Computed values

crystal & symmetry & case & theory & remark & result & measured \\
\hline
Mn₂FePt & P4/mmm & - & SevenNet-0 (machine-learned potential) & - & enthalpy of formation -0.14 eV atom⁻¹ & - \\
Sb3B5N8 & P3m1 & - & PBE+D4 & - & DOS within ~0.4 eV of E_F 0.090 states/eV per atom & - \\
Ni3Al4 & C2/m & - & PBEsol & - & calculated band-gap energy 0.00 eV & - \\
Mg₄Co₇As₆ & Im3̄m & - & PBE & - & a-axis length 7.771 Å & - \\
Sn₃Hf₃P₅N₃ & P6̄ & at the lattice parameters of Sn₃Ge₃P₅N₃ & PBEsol & - & DOS within ~0.4 eV of E_F 0.230 states/eV per atom & - \\
LaBiAl₂O₆ & P4₂/mcm & - & PET-OMat-S+D3(BJ) (machine-learned potential) & - & atomic volume 10.8 Å^3/atom & - \\
ZnGaPS & R3m & -1.5% biaxial strain in the (0001) plane & SevenNet-l3i5 (machine-learned potential) & - & strain energy per atom 4.087 meV per atom; average of the two in-plane principal stresses (tension taken as positive) -2.166 GPa & - \\
Pb₂ZrSnO₆ & R3m & - & mBJ & - & direction-averaged hole mass m_h (harmonic mean) 0.934 m_0 & - \\
BaFI & F4̄3m & - & PBEsol & - & atomic volume 35.4 Å^3/atom & BaFI (P4/nmm): volume 28.74 Å³/atom (diffraction) \\
2H-SiC & P6₃mc & +0.75% (101̄0) biaxial strain & PBEsol+D3(BJ) & - & atomic volume 10.3 Å^3/atom & unstrained SiC (P63mc): volume 10.34 Å³/atom (diffraction) \\
In₂Ga₃N₂As₃ & Imm2 & ε_[100] = +1%, uniaxial & r2SCAN+D3(BJ) & - & atomic volume 19.3 Å^3/atom & - \\
WMoS₂Te₂ & Cm & +0.75% (100) biaxial strain & LDA & - & atomic volume 21.2 Å^3/atom & - \\
ScAlN₂ & C2/m & -0.8% (010) biaxial strain & MACE-MPA-0+D3(BJ) (machine-learned potential) & - & atomic volume 9.7 Å^3/atom & - \\
CdZnSnO4 & Imma & -0.8% biaxial strain in the (010) plane & PBEsol & - & strain energy per atom 1.272 meV per atom; average of the two in-plane principal stresses (tension taken as positive) -1.765 GPa & - \\
Ca₂Mn₂N & P4/mmm & -0.5% (001) biaxial strain & PBE & doubtful: differences from other cells or methods may come from unequal k-meshes, smearings or other settings & highest spin magnetic moment among all atomic sites 3.242 Bohr magnetons & - \\
InGa6AlN8 & Pm & -0.5% biaxial strain in the (010) plane & PBEsol & - & calculated lowest direct band-gap energy E_dir 1.534 eV & - \\
Cd2SnGeO6 & R3 & +1.6% biaxial strain in the (0001) plane & HSE06@PBE & - & calculated lowest direct band-gap energy E_dir 2.497 eV & - \\
Zr₅Al₂C₃ & R3̄m & at the lattice parameters of Ti₅Al₂C₃ & PBEsol & - & ⟨d_NN⟩ 2.272 Å; d_avg (Zr site to first-shell neighbours) 2.172 Å & - \\
Cd₂ZnTe₃ & Cm & ε_[001] = -0.5%, uniaxial & mBJ & - & electron band mass 0.15 m_0 & - \\
MgCd₂Hg₃Se₆ & P3m1 & ε_[11̄00] = +3%, uniaxial & HSE06 & doubtful: the step to a band edge, which was taken from another method's bands, may not hold here & calculated band-gap energy 0.43 eV & - \\
Al₃P₂As & P3m1 & +1.6% (0001) biaxial strain & PBE0@PBE & - & calculated lowest direct band-gap energy E_dir 3.634 eV & - \\
YCuAl & P6̄2m & - & PBEsol & - & atomic volume 18.6 Å^3/atom & - \\
bcc Zr & - & - & r2SCAN & - & DOS within ~0.2 eV of E_F 1.736 states/eV per atom; Fermi velocity averaged over the Fermi surface 4.009 10⁵ m/s & - \\
SnSi2O6 & C2 & +2.4% biaxial strain in the (100) plane & LDA & - & calculated lowest direct band-gap energy E_dir 3.393 eV & - \\
SnGeN₂ & P6̄m2 & at the lattice parameters of ZnGeN₂ & LDA & doubtful & Fermi velocity averaged over the Fermi surface 5.026 10⁵ m/s & - \\
HfSiC₂ & P3m1 & - & r2SCAN & - & atomic volume 13.1 Å^3/atom & - \\
La₅In₃ & P6₃/mcm & - & PBE & - & lowest Γ-point phonon frequency excluding acoustic modes (imaginary reported as negative) -78.65 1/cm & - \\
GeSi4C5 & R3m & - & LDA & - & DOS within ~0.2 eV of E_F 0.186 states/eV per atom & - \\
Na₂FeO₄ & Cmcm & spin-restricted & HSE06 & doubtful: the step to a band edge, which was taken from another method's bands, may not hold here & calculated lowest direct band-gap energy E_dir 0.939 eV & - \\
HfTi₃MoN₅ & R3m & - & r2SCAN & doubtful: it includes the strain energy of another functional's geometry & enthalpy of formation -1.61 eV atom⁻¹ & - \\
Hf5C3Si2 & C2/m & at 3 GPa & LDA & - & atomic volume 14.1 Å^3/atom & - \\
WTiO₄ & I4̄m2 & +1.5% (001) biaxial strain & rSCAN & - & DOS within ~0.2 eV of E_F 0.353 states/eV per atom; strain energy per atom 10.05 meV per atom; average of the two in-plane principal stresses (tension taken as positive) 10.10 GPa & - \\